r2SCAN+rVV10 run on C4H5N3O2 (space group No. 1), -1.5% axial strain in the [100] direction finished: V/N = 9 Å^3/atom; vs measured: unstrained C4H5N3O2 (P1): volume 9.69 Å³/atom (105 K, diffraction)
HSE06+D3 run on Ar (space group Fm-3m), at 2 GPa finished: V/N = 31 Å^3/atom
PBEsol run on NiCuAl (space group No. 74) finished: V/N = 12 Å^3/atom
PBEsol run on IrCo5Ni (space group No. 65), (100) biaxial strain, ε = +1% finished: V/N = 11 Å^3/atom
r2SCAN run on TaTi (space group P4/nmm), -3% biaxial strain in the (100) plane finished: V/N = 17 Å^3/atom
PET-MAD-S 1.6 (machine-learned potential) run on Mo3AsP2 (space group R32), R32 order with 42% unlike pairs finished: V/N = 15 Å^3/atom
rigid-ion Morse (force field) run on Mg2Zn3O5 (space group No. 44), (001) biaxial strain, ε = -4.5% finished: V/N = 12 Å^3/atom
PBEsol run on CoCuNi4Al8 (space group No. 10) finished: V/N = 13 Å^3/atom